DFT results

When N3Ti2Zr (P-3m1, trigonal) (P-3m1-type order, 17% pairs of dissimilar atoms) is calculated with DFT-PBEsol, the density is 6.258 g/cm³, the mean distance to the nearest neighbour is 2.151 Å, the lattice constant a is 3.060 Å and the lattice constant c is 14.99 Å.
We ran PET-OMat-S (machine-learned potential) on CoIrNi2Si8 (P4mm, tetragonal) and found that its volume is 13.7 Å³ per atom.
When B2NP (Cm, monoclinic) (+1.2% [001] uniaxial strain) is calculated with r2SCAN+rVV10, the volume is 9.7 Å³ per atom.
We ran MACE-MPA-0 (machine-learned potential) on Fe (I4/mmm, tetragonal) (remark: doubtful) and found that its volume is 10.3 Å³ per atom. Experiment gives Fe (Im-3m) a volume of 11.84 Å³/atom (diffraction).
We ran PET-OMAD-S+D3(BJ) (machine-learned potential) on GeS4Se4Sn3 (P-3m1, trigonal) and found that its volume is 21.5 Å³ per atom.
When Sb2Te3 (R-3m) (at 2 GPa) is calculated with PBE+D3, the lowest optical phonon at the zone centre (negative if imaginary) is 57.62 cm⁻¹.
We ran DFT-PBE on Mn (Im-3m) (remark: not the ground state; doubtful) and found that its bulk modulus is 247 GPa. In experiments on Mn (α, I-43m), the bulk modulus is 120 GPa.
When Cr4MgS8 (R3m, rhombohedral) is calculated with DFT-r2SCAN, the density of states within about 0.4 eV of the Fermi level is 0.330 states/eV per atom, the spin polarisation near the Fermi level is 84.44 % and the largest spin moment on one atom is 2.991 μB.
When Hf2N3Zr2 (R3m, rhombohedral) is calculated with DFT (LDA), the density of states within about 0.2 eV of the Fermi level is 0.636 states/eV per atom.
We ran DFT-PBE on C14 TiZn2 (P63/mmc) and found that its volume is 15.1 Å³ per atom. Measurements on it find a volume of 15.19 Å³/atom (diffraction).
We ran DFT (LDA) on MoS3TaTe (P3m1, trigonal) and found that its volume is 19.0 Å³ per atom.
We ran HSE06@PBE on AlInP2 (P3m1, trigonal) and found that its calculated band gap is 1.83 eV. Experimentally, Al0.5In0.5P (alloy, F-43m) has a smallest direct gap of 2.69 eV (film, 5 K).
We ran MACE-MPA-0 (machine-learned potential) on CuO (P42/mmc, tetragonal) (ε_biax = +3% in the (001) plane) and found that its volume is 11.6 Å³ per atom. As measured, unstrained CuO (C2/c) has a volume of 10.11 Å³/atom (diffraction).
We ran HSE06@PBE on AlGa2N4Y (Pm, monoclinic) and found that its calculated smallest direct gap is 3.275 eV.
We ran HSE06@PBE on GeO8Pb7 (Cm, monoclinic) (ε_biax = +2% in the (001) plane) and found that its calculated band gap is 2.03 eV.
When powellite (CaMoO4) (ε_biax = -1% in the (001) plane) is calculated with HSE06@PBE, the calculated smallest direct gap is 5.266 eV. Experimentally, unstrained CaMoO4 (I41/a) has a band gap of 4.76 eV (single crystal, optical absorption edge).
When EuO (R3m, rhombohedral) is calculated with DFT-PBEsol (remark: not the ground state), the magnetic moment is 0.00 μB per atom. Experimentally, EuO (rock salt, Fm-3m) has a saturation moment per atom of 3.5 μB (low-temperature limit).
We ran AM05 on CGe2PbSi2 (P3m1, trigonal) and found that its density of states within about 0.2 eV of the Fermi level is 0.283 states/eV per atom.
We ran DFT (LDA) on CdFMnN (P-6m2, hexagonal) (pressure: 5 GPa) and found that its magnetic moment is 1.24 μB per atom.
When Co2GeSi (P21, monoclinic) (under +1.5% shear between [010] and [001]) is calculated with MACE-MPA-0 (machine-learned potential), the energy relative to the unstrained cell is 0.897 meV/atom and the shear stress is 1.659 GPa.
We ran DFT (LDA) on a nanosheet of InSScTe2 (biaxial in-plane strain ε = -1%) and found that its energy relative to the unstrained cell is 2.135 meV/atom and its mean in-plane stress, positive in tension is -1.155 N/m.
When Mo3S5Se3W (Cm, monoclinic) (ε_biax = +1.5% in the (100) plane) is calculated with DFT (LDA), the calculated band gap is 0.66 eV.
When BiI3-type Cl3Fe (+1% [11-20] uniaxial strain) is calculated with rVV10 (remark: not the ground state), the mean transverse strain is -0.265 %.
When Mn5Pr2Si4 (Fmmm, orthorhombic) is calculated with DFT-PBE, the lattice constant a is 5.568 Å, the lattice constant b is 9.606 Å and the lattice constant c is 13.57 Å.
When α-HGaO2 (Pnma) is calculated with DFT-PBE, the shear modulus (Hill average) is 72.11 GPa, the Young's modulus (Hill average) is 181.0 GPa, the Poisson's ratio (Hill average) is 0.255, the longitudinal speed of sound in a polycrystal is 6.631 km/s and the transverse speed of sound in a polycrystal is 3.801 km/s.
When LaS3Sc (Pnma, orthorhombic) (ε_biax = -1.5% in the (010) plane) is calculated with PET-MAD-S 1.6 (machine-learned potential), the energy relative to the unstrained cell is 4.525 meV/atom and the mean in-plane stress, positive in tension is -2.139 GPa.
When AlCu2Ni (P2/m, monoclinic) is calculated with revTPSS, the calculated band gap is 0.00 eV.
We ran DFT-PBE on PdSb (P63/mmc, hexagonal) (initial structure: wurtzite) and found that its density is 7.501 g/cm³, its mean distance to the nearest neighbour is 2.675 Å, its lattice constant a is 4.634 Å, its lattice constant c is 5.434 Å and its shortest distance from Pd to another atom is 2.675 Å. Experiment gives PdSb (sudburyite, P63/mmc) a density of 9.41 g/cm³ (calculated from X-ray cell).
We ran MACE-MPA-0 (machine-learned potential) on AgCu2In (F-43m) (at 6 GPa) and found that its volume is 15.2 Å³ per atom.
We ran DFT-PBEsol on AlGaIn2Sb4 (R3m, rhombohedral) and found that its density is 5.314 g/cm³, its mean distance to the nearest neighbour is 2.712 Å, its lattice constant a is 4.479 Å, its lattice constant c is 43.88 Å and its mean distance from the Sb site to its 4 nearest neighbours is 2.744 Å.
When CoFe2Ni (P3m1, trigonal) is calculated with revTPSS (remark: doubtful: it includes the strain energy of another functional's geometry), the formation energy is 0.17 eV per atom.
When H6LaO6Y (P-6, hexagonal) (at the lattice parameters of YInH6O6) is calculated with DFT-PBEsol, the hole mass (harmonic mean over directions) is 0.977 m_e.